First-principles data

crystal; space group; system; expt.; functional; remark; result
Mo3Fe3Ga2; R-3m; -; -; GGA-PBEsol; -; "density of states within about 0.2 eV of the Fermi level 0.730 states/eV per atom; spin polarisation near the Fermi level 19.72 %; largest spin moment on one atom 1.978 μB"
TaNbP2; P3m1; -; -; GGA-PBEsol; -; mean Fermi velocity 2.032 10⁵ m/s
trigonal Se; P3221; -; smallest direct gap 1.95 eV (at an unstated temperature); PBE+D3(BJ); doubtful: it relaxed to a cell whose proportions differ from the given one's by over 8%; theoretical smallest direct gap 0.509 eV
AuTe2Cl; Cmcm; pressure: 1.5 GPa; -; DFT-LDA; doubtful; density of states within about 0.2 eV of the Fermi level 0.080 states/eV per atom
Cs4HgNi3F12; R-3m; -; -; HSE03; -; theoretical band gap 3.98 eV
In2ScGaO6; R3; -2.4% [11-20] uniaxial strain, lateral dimensions fixed; -; PET-OMat-S (machine-learned potential); -; "energy relative to the unstrained cell 6.377 meV/atom; uniaxial stress, positive in tension -7.124 GPa"
WSSe; -; nanosheet, -0.75% uniaxial strain along the shortest lattice vector; -; HSE; doubtful: the step to a band edge, which was taken from another method's bands, may not hold here; electron affinity 3.05 eV
ordered ZnSn0.5Ge0.5O3; R3; -; -; GGA-PBEsol; -; mean electron mass 0.18 electron masses
Sn2ZnO3; Cmm2; pressure: 3 GPa; -; SevenNet-l3i5+D3(BJ) (machine-learned potential); -; volume 15.4 Å³ per atom
AgHf2Sb3; P-4m2; -; -; GGA-PBE; -; density of states within about 0.2 eV of the Fermi level 0.483 states/eV per atom
corundum-type Ga2O3; -; under uniaxial strain of -2.4% in the [11-20] direction; unstrained Ga2O3 (C2/m): volume 10.44 Å³/atom (273 K, diffraction); PET-OMAD-S (machine-learned potential); -; volume 9.6 Å³ per atom
In5AlP5As; P3m1; -; -; r²SCAN; -; volume 25.3 Å³ per atom